Computed values

compound & space group & system & functional & remark & average volume per atom [Å^3/atom] & measured \\
\hline
Al2ScLaO6 & No. 164 & - & GGA-PBEsol & - & 11.8 & - \\
Au5Ir3 & No. 123 & - & GGA-PBEsol & - & 15.8 & - \\
Ni2Co4WMo & No. 65 & -2.4% biaxial strain in the (010) plane & HSE & - & 11.0 & - \\
rock-salt KBr & No. 225 & -1.5% uniaxial strain along [111] & r²SCAN & - & 35.6 & unstrained KBr (Fm-3m): volume = 35.69 Å³/atom (diffraction) \\
monoclinic AgCNS & - & - & r²SCAN & - & 17.8 & volume = 17.71 Å³/atom (diffraction) \\
Ag2SrGeS2Se2 & No. 1 & P1 order with 50% unlike pairs & PET-OMAD-S (machine-learned potential) & - & 23.2 & - \\
Ca2ZnGe & Fm-3m & - & r2SCAN0 & - & 24.1 & - \\
GaCo5C2 & No. 71 & - & GGA-PBEsol & - & 9.3 & - \\
ZrBaS3 & No. 140 & - & r²SCAN & - & 25.1 & - \\
Pd3CoGe2Si2 & No. 99 & - & GGA-PBEsol & - & 13.9 & - \\
C6N4 & No. 215 & - & rev-vdW-DF2 & - & 6.5 & - \\
MoHfS2Te2 & No. 156 & - & r2SCAN+D3(BJ) & - & 23.5 & - \\
NbTi2N3 & No. 71 & -2% biaxial strain in the (010) plane & r²SCAN & - & 9.6 & - \\
C11H7AuIN & No. 2 & at 2 GPa & rVV10 & doubtful: the cell isn't fully relaxed & 11.4 & C11H7AuIN (P-1) at ambient pressure: volume = 13.35 Å³/atom (296 K, diffraction) \\
Fe3CoPt4Ni4 & Pmm2 & - & GGA-PBEsol & - & 12.4 & - \\
rutile MoO2 & No. 136 & - & PET-OMat-S (machine-learned potential) & - & 12.0 & volume = 11.02 Å³/atom (diffraction) \\
CuCd2ScTe4 & Aem2 & - & r²SCAN & - & 32.8 & - \\
ZnRh4Zr2Y & No. 166 & - & GGA-PBEsol & - & 16.7 & - \\
LaLuNi4Ga2 & P-6m2 & - & WC & - & 16.5 & - \\
C14H16Cl2N2O6 & No. 2 & - & MACE-MPA-0+D3(BJ) (machine-learned potential) & doubtful: it relaxed to a cell whose proportions differ from the given one's by over 8% & 10.4 & volume = 9.91 Å³/atom (180 K, diffraction) \\
Mn4V3Si & No. 166 & +1% uniaxial strain along [1-100] & PET-OMat-S (machine-learned potential) & - & 11.7 & - \\
NbLu2NaO6 & No. 146 & R3 order with 100% unlike pairs & MACE-MPA-0 (machine-learned potential) & - & 13.5 & - \\
LaSH & No. 187 & at 12 GPa & GGA-PBEsol & - & 15.7 & - \\
Cu5AuAg2 & No. 38 & at 5 GPa & GGA-PBEsol & - & 13.0 & - \\